Simulation summary

| Crystal | Symmetry | Theory | Result | expt. |
|---|---|---|---|---|
| Mn3GeC | Pm-3m, #221 | r2SCAN | average volume per atom 13 Å3/atom | Mn3GeC (I4/mcm): volume = 11.68 Å³/atom (diffraction) |
| SnS containing 10^17 Na atoms/cm³, grown at 295 °C and anion richness 1 (0 = anion-poor, 1 = anion-rich) | - | VASP (PBEsol) | log10 of the p-type carrier density in 1/cm³ 18.92; acceptor ionization energy 0.00140 eV; log10 concentration at the solubility limit (at./cm³) 20.08; supersaturation Δμ -0.518 eV | - |